Calculated properties

Crystal	Symmetry	experiment	Theory	Result
Ca2Cu3Ga6	P-62m	-	DFT (r2SCAN)	volume 18 Å³ per atom
YPd2Ag3	P6/mmm	-	DFT (r2SCAN)	calculated band gap 0.0 eV
AgCu2TeO6	C2/c	-	DFT (r2SCAN)	net moment 0.0 μB per atom
SrZn2Sb2	P-3m1	band gap = 0.27 eV (polycrystal, thermal gap from the Seebeck maximum)	GW (G0W0@HSE06)	calculated least direct gap 0.54 eV; quasiparticle weight at valence top 0.78; quasiparticle weight at conduction bottom 0.79
Ag3Mg2SbO6	P3112	-	r²SCAN shifted to the HSE06 gap	calculated onset above band gap 1.45 eV; onset of direct absorption at 10 per μm 4.40 eV; direct absorption at 589 nm 0.00 per μm; efficiency of an ideal solar cell 0.5 μm thick by direct absorption 1.5 %
PbGe(BO3)2	R-3	-	DFT (r2SCAN)	volume 11 Å³ per atom
Ba2Zn2Sb2O	P6_3/mmc	-	r²SCAN+rVV10	bulk over shear modulus 1.51; longitudinal sound speed 4.04 km/s; transverse sound speed 2.40 km/s; mean sound speed 2.65 km/s; Debye temperature 267 K; minimum lattice thermal conductivity 0.56 W/(m K)
TlCuZn2Br6	C2/c	-	r²SCAN+rVV10	electrons per atom (filled shells, Tl 6s) 2.0; band centre from the valence band top (filled shells, Tl 6s) -4.46 eV; electrons per atom (filled shells, Tl 6p) 0.8; electrons per atom (filled shells, Cu 3d) 9.9; band centre from the valence band top (filled shells, Cu 3d) -0.69 eV; electrons per atom (filled shells, Zn 3d) 10
Ni4Ir3Zn	C2/m	-	DFT (r2SCAN)	mean Bader basin volume (Ni) 10.6 Å³; mean Bader basin volume (Ir) 15.8 Å³; mean Bader basin volume (Zn) 9.9 Å³
C18H14N2O3S	P-1	-	r²SCAN+rVV10	electrons per atom (filled shells, C 2p) 2.8; band centre from the valence band top (filled shells, C 2p) -5.41 eV; electrons per atom (filled shells, H 1s) 0.7; band centre from the valence band top (filled shells, H 1s) -6.35 eV; electrons per atom (filled shells, O 2p) 4.7; band centre from the valence band top (filled shells, O 2p) -4.28 eV
Na2BSO4F3	P-1	-	DFT (r2SCAN)	elastic constant (C11) 57.8 GPa; elastic constant (C12) 18.5 GPa; elastic constant (C13) 19.6 GPa; elastic constant (C22) 75.3 GPa; elastic constant (C23) 12.8 GPa; elastic constant (C33) 60.1 GPa
NbW4Mo3	Pmmm	-	DFT (r2SCAN)	volume 16 Å³ per atom